Computed values

face-centered cubic Ag by rev-vdW-DF2 → density of electronic states g(E) within roughly 0.2 eV on either side of the Fermi level 0.271 states/eV per atom, Fermi-surface average of v$_F$ 14.09 10⁵ m/s
ordered W$_{0.5}$Mo$_{0.5}$O$_3$, ultrathin sheet, -3% in-plane biaxial strain by PBE (remark: doubtful) → elastic strain energy 26.63 meV atom⁻¹
CdIn$_2$Se$_2$Te$_2$ (Ama2) by PBE (remark: doubtful: the gap is so narrow that the bands may be inverted) → reciprocal of the direction-averaged inverse hole effective mass 0.153 m₀
Zr$_2$Mn$_{12}$As$_7$ (P-6) by PBE → atomic volume 14.2 Å3/atom
wurtzite LiBr (P63mc), -3% uniaxial strain along [1-100] by B3PW91 → theoretical minimum vertical band gap 6.621 eV [observed: unstrained LiBr (NaCl structure, Fm-3m): band gap 7.6 eV]
YAlO3 (Imma) by MACE-MPA-0 (machine-learned potential) → heat of formation -3.43 eV/atom [observed: YAlO3 (perovskite, Pnma): formation enthalpy -1813.4 kJ/mol (298 K)]
Na$_2$PbSn (P6$_3$/mmc) by BLYP → heat of formation -0.19 eV/atom
NbSiC$_2$ (P3m1) by MACE-MPA-0 (machine-learned potential) → bulk modulus 136 GPa
Mg3Zn2O5 (R-3m) by rigid-ion Morse (force field) → lowest ω$_{opt}$(Γ) (< 0 if imaginary) 98.70 1/cm
PtHg2 (P4/mmm), -3% uniaxial strain along [110] by PET-MAD-S 1.6 (machine-learned potential) → atomic volume 22.2 Å3/atom [observed: unstrained PtHg2 (P4/mmm): volume 21.33 Å³/atom (diffraction)]
LaPt (Cmcm), at the lattice parameters of ZrPt by PBEsol → density of electronic states g(E) within roughly 0.2 eV on either side of the Fermi level 0.573 states/eV per atom, Fermi-surface average of v$_F$ 6.225 10⁵ m/s, orientationally averaged unscreened plasma frequency 6.204 eV, ρ$_{0λ}$ averaged over transport directions 9.142 10⁻¹⁶ Ω m²
FeAu7 (I4/mmm), -2% uniaxial strain along [110] by PBEsol → net spin moment 0.00 Bohr magnetons per atom